In the lab, LaAlO3 (R-3c) shows an electronic permittivity of 4.51 (perovskite, single crystal, FTIR reflectivity with factorized TO-LO fit). At the DFT-HSE06 level, rhombohedral perovskite LaAlO3 shows a high-frequency dielectric constant of 4.17, a lowest optical phonon frequency ω_opt(Γ) of 45 cm^-1 and a maximum zone-center phonon frequency with LO-TO splitting of 770 cm^-1.

At the PBE+U level, ZrVF6 in #225 shows a high-frequency dielectric constant of 2.41, a lowest optical phonon frequency ω_opt(Γ) of 33 cm^-1 and a maximum zone-center phonon frequency with LO-TO splitting of 613 cm^-1.

At the DFT-r2SCAN level, LiGe2N3 in Cmc21 shows a high-frequency dielectric constant of 4.82, a lowest optical phonon frequency ω_opt(Γ) of 166 cm^-1 and a maximum zone-center phonon frequency with LO-TO splitting of 957 cm^-1.

At the DFT-r2SCAN level, RaSrHf2O6 in #51 shows a high-frequency dielectric constant of 4.25, a lowest optical phonon frequency ω_opt(Γ) of -45 cm^-1 and a maximum zone-center phonon frequency with LO-TO splitting of 822 cm^-1.

Measurements on LuTaO4 (M'-type fergusonite, P2/a, P2/c) find an electronic permittivity of 4.18 (ceramic, 300 K, infrared reflectivity fit). At the DFT-r2SCAN level, M-type LuTaO4 in C2/c shows a high-frequency dielectric constant of 4.40, a lowest optical phonon frequency ω_opt(Γ) of 103 cm^-1 and a maximum zone-center phonon frequency with LO-TO splitting of 827 cm^-1.

At the DFT-r2SCAN level, AsSeI in P3m1 shows a high-frequency dielectric constant of 13.50.

According to DFT-r2SCAN, K3SeS2 in #189 has a high-frequency dielectric constant of 3.16.

At the DFT-HSE06 level, CsLuBiF7 in #63 shows a high-frequency dielectric constant of 2.34, a lowest optical phonon frequency ω_opt(Γ) of 34 cm^-1 and a maximum zone-center phonon frequency with LO-TO splitting of 515 cm^-1.

According to DFT-r2SCAN, Ca3O(CN2)2 in P-3m1 has a high-frequency dielectric constant of 3.31, a lowest optical phonon frequency ω_opt(Γ) of 31 cm^-1 and a maximum zone-center phonon frequency with LO-TO splitting of 2243 cm^-1.

At the DFT-r2SCAN level, Li2ZnSiS4 in I-4 shows a high-frequency dielectric constant of 4.36, a lowest optical phonon frequency ω_opt(Γ) of 114 cm^-1 and a maximum zone-center phonon frequency with LO-TO splitting of 555 cm^-1.

According to DFT-r2SCAN, Rb6AlSb3 in #11 has a high-frequency dielectric constant of 6.10.